{"compound": "C4Cl4S3", "space_group": "P-1, no. 2", "system": "under 3 GPa pressure", "method": "rVV10", "cell volume per atom [Å³/atom]": 17.8, "experiment": "C4Cl4S3 (P-1) at ambient pressure: volume = 21.18 Å³/atom (180 K, diffraction)"}